Computed values

1. Na₂NpO₃ in #12: r2SCAN+U n(Np 6d) per atom summed over filled states 1.5, band center ε_6d − E_VBM of occupied Np states -3.89 eV, n(Np 5f) per atom summed over filled states 3.8, band center ε_5f − E_VBM of occupied Np states -1.03 eV, n(O 2p) per atom summed over filled states 4.9, band center ε_2p − E_VBM of occupied O states -3.12 eV
2. NiRh₂PtAl₄ in #166: r²SCAN E_form -1.0 eV atom⁻¹
3. Fr2LiGaF6 in P-3m1: HSE06 calculated band gap Eg 8.2 eV
4. Sc₂TiNi₄Si₄ in #71: r²SCAN average Bader charge of Sc 1.56 e, average Bader charge of Ti 1.39 e, average Bader charge of Ni -0.61 e, average Bader charge of Si -0.52 e
5. Sr3Fe2MoO9 in C2/m: r2SCAN+U valence-band separation Ev1 − Ev2 within the VBM spin channel 0.00 eV
6. Sr3Cu4Ga2 in C2/m: r²SCAN reflectivity (450 nm) 57 %, reflectivity (550 nm) 63 %, reflectivity (633 nm) 63 %, reflectivity (650 nm) 63 %
7. CaZr2N3 in Immm: r²SCAN volume per atom 14 Å^3/atom
8. (NO)(BrF₄) in #108: r2SCAN+rVV10 shifted to the HSE06 gap direct absorption onset at α = 1 μm⁻¹ 3.35 eV, calculated onset energy in excess of the band gap Eg 0.02 eV, direct absorption onset at α = 10 μm⁻¹ 3.45 eV, 589 nm absorption coefficient due to k-conserving transitions 0.00 per μm, ideal solar cell efficiency for a 0.5 μm thick absorber with direct absorption only 2.0 %
9. SrIr₂In₃ in #63: r²SCAN main component Vzz of the EFG tensor at Sr -8.35 ×10²¹ V/m², asymmetry parameter of the electric field gradient at Sr 0.15, Sr NQCC (absolute value) 61.6 MHz, max. NQR freq. (Sr) 10.2 MHz
10. Mn₃Ge in #223: r²SCAN logarithmic derivative of the magnetic moment with respect to volume 0.93, bulk modulus 77.6 GPa; vs measured: Mn3Ge (hexagonal kagome, antiferromagnetic, P63/mmc): bulk modulus = 65.9 GPa (single crystal, 300 K, resonant ultrasound spectroscopy)
11. ZrIrZn in #63: r²SCAN main component Vzz of the EFG tensor at Zr 6.73 ×10²¹ V/m², asymmetry parameter of the electric field gradient at Zr 0.45, Zr NQCC (absolute value) 28.6 MHz, max. NQR freq. (Zr) 8.28 MHz, main component Vzz of the EFG tensor at Zn 9.66 ×10²¹ V/m², asymmetry parameter of the electric field gradient at Zn 0.27
12. CoNiGe in Pnma: r²SCAN logarithmic derivative of the magnetic moment with respect to volume 2.59, bulk modulus 181 GPa
13. KPaVO₅ in #15: r²SCAN mh at 10° to [100] 5.2 m₀, mh* (10° from c*) 12 m₀, hole effective mass along the b axis 16 m₀
14. BaAgP in I41md: r2SCAN+rVV10 electron density-of-states effective mass 0.12 m₀, effective density of states for electrons at room temperature 1e+18 cm^-3, spacing of the two lowest CBs 1.17 eV, effective hole mass 0.46 m₀, mdh* 2.6 m₀, valence band effective density of states Nv at room temperature 1e+20 cm^-3
15. C6H5IN2O2 in P-1: r2SCAN+rVV10 C24 -6.2 GPa, C25 -0.9 GPa, C26 0.0 GPa, C34 -24.3 GPa, C35 -9.6 GPa, C36 5.5 GPa
16. In3Sn2GeTe6 in C2/m: r2SCAN+rVV10 n(Ge 4s) per atom summed over filled states 1.9, occupied Ge 4s band centre relative to EF -7.47 eV, n(Ge 4p) per atom summed over filled states 2.1, n(Te 5s) per atom summed over filled states 1.7, occupied Te 5s band centre relative to EF -11.53 eV, n(Te 5p) per atom summed over filled states 4.2
17. Cs3PmAc2Te6 in C2/m: r2SCAN+rVV10 E_form -1.7 eV atom⁻¹
18. MgNiPt₂O₆ in #65: r2SCAN+U bulk-to-shear modulus ratio 2.71, longitudinal sound velocity vL 6.04 km s⁻¹, transverse acoustic velocity 3.00 km s⁻¹, Debye velocity 3.37 km s⁻¹, Debye temperature θD 457 K, minimum lattice thermal conductivity 1.4 W/(m K)
19. MnTaO₃F in #2: r2SCAN+U largest on-site spin moment (sphere-integrated) 4.09 μB
20. SrCaGa₂Al₂ in #164: r²SCAN interband contribution to ε2 at 0.5 eV 38, interband contribution to ε2 at 0.75 eV 30, interband contribution to ε2 at 1 eV 17, interband contribution to ε2 at 1.25 eV 15, interband contribution to ε2 at 1.5 eV 26, interband contribution to ε2 at 2 eV 17
21. YNi₅Sn₂ in #71: r²SCAN reflectivity (450 nm) 43 %, reflectivity (550 nm) 48 %, reflectivity (633 nm) 56 %, reflectivity (650 nm) 58 %
22. LiTlOsBr₆ in #163: r2SCAN+rVV10 distance to the convex hull 64 meV atom⁻¹, E_coh per atom 3.07 eV atom⁻¹, ρ_calc 5.44 g/cm^3, formation energy per atom including spin-orbit coupling -0.665 eV atom⁻¹
23. CaNiTi₂O₆ in #15: r2SCAN+U volume per atom 12 Å^3/atom
24. Ti₂OsPdSb₂ in #122: r²SCAN n(Sb 5s) per atom summed over filled states 1.5, band center ε_5s − E_VBM of occupied Sb states -10.07 eV, n(Sb 5p) per atom summed over filled states 3.7, band center ε_5p − E_VBM of occupied Sb states -3.55 eV
25. C₄H₆MnO₆ in #19: r2SCAN+U+rVV10 magnetic moment 0.0 μB/atom
26. Mg₅Rh₂Ir in #139: r²SCAN DOS at the Fermi level (SOC included) 0.36 per eV per atom, spin-orbit-corrected cohesive energy E_coh 3.54 eV atom⁻¹
27. FeNiAl2 in Fm-3m: r²SCAN volume per atom 12 Å^3/atom
28. Ni₃Cu in #166: r²SCAN real part of the dielectric function at 633 nm -12, dielectric loss factor ε″ at 633 nm wavelength 15
29. HfTi₂Al₃ in #65: r²SCAN main component Vzz of the EFG tensor at Hf 6.75 ×10²¹ V/m², asymmetry parameter of the electric field gradient at Hf 0.13, Hf NQCC (absolute value) 550 MHz, max. NQR freq. (Hf) 118 MHz, main component Vzz of the EFG tensor at Ti 2.44 ×10²¹ V/m², asymmetry parameter of the electric field gradient at Ti 0.01
30. TaMnRhGa in #216: r²SCAN magnetic moment 0.0 μB/atom
31. Han blue (BaCuSi₄O₁₀): r2SCAN+U average Bader volume per Ba atom 24.4 Å^3, average Bader volume per Cu atom 14.1 Å^3, average Bader volume per Si atom 2.8 Å^3, average Bader volume per O atom 17.5 Å^3
32. MnCoIrSn in F-43m: r²SCAN interband contribution to ε2 at 0.5 eV 23, interband contribution to ε2 at 0.75 eV 10, interband contribution to ε2 at 1 eV 5.5, interband contribution to ε2 at 1.25 eV 8.2, interband contribution to ε2 at 1.5 eV 9.4, interband contribution to ε2 at 2 eV 12